{"compound": "Si₂CGe", "space_group": "Pmn2₁", "method": "GFN1-xTB (tight binding)", "computed band gap [eV]": 0.22}
{"compound": "K₂BrCl", "space_group": "P4/mmm", "system": "neutral point defect Liᵢ, 32 atoms/cell", "method": "DFT (PBEsol)", "remark": "doubtful: the moment doesn't fit the electron count, so bands are partly filled on this k-mesh", "net spin moment of the cell [μB]": 0.750, "largest spin moment on one atom [μB]": 0.007}
{"compound": "La₂OS₂", "space_group": "Pnma", "method": "PBE+D3(BJ)", "remark": "doubtful: it includes the strain energy of another functional's geometry", "formation energy [eV/atom]": -2.84}
{"compound": "Ga₃Al₂N₅", "space_group": "Cm", "system": "neutral point defect V_N (site 3 of 5), 30 atoms/cell", "method": "DFT (PBEsol)", "mean outward shift of the defect site's first shell of neighbours [Å]": -0.058, "largest shift of a host atom [Å]": 0.075}
{"compound": "In₅P₂Sb₃(100) surface", "space_group": "Imm2", "system": "4.4 Å thin film", "method": "DFT-LDA", "remark": "doubtful: it includes the strain energy of another functional's geometry", "surface energy [J/m2]": 0.48}
{"compound": "LuIn3", "space_group": "Pm-3m", "method": "DFT (PBEsol)", "remark": "doubtful", "density of states within about 0.4 eV of the Fermi level [states/eV per atom]": 0.364}
{"compound": "cadmium telluride(110) surface", "system": "13.8 Å thin film", "method": "PBE+D3", "ionization energy [eV]": 5.23, "experiment": "ionisation energy = 5.78 eV ((110) face)"}
{"compound": "BC8 silicon", "method": "DFT (PBE)", "volume [Å³/atom]": 18.4, "experiment": "volume = 18.26 Å³/atom (diffraction)"}
{"compound": "W₂Ag(010) surface", "space_group": "Fmmm", "system": "11.1 Å thin film", "method": "MACE-MPA-0 (machine-learned potential)", "surface energy [J/m2]": 1.79}
{"compound": "CsKMnH6", "space_group": "F-43m", "system": "(110) surface, 9.0 Å film", "method": "DFT (PBE)", "computed band gap [eV]": 1.89}
{"compound": "Zr₂Te₃Se", "system": "isolated sheet", "method": "hybrid DFT (HSE06)", "computed band gap [eV]": 0.00}
{"compound": "VTaNbC₃", "space_group": "P3m1", "system": "point defect Hf_V, 1 out of 4", "method": "WC", "density of states within about 0.4 eV of the Fermi level [states/eV per atom]": 0.392}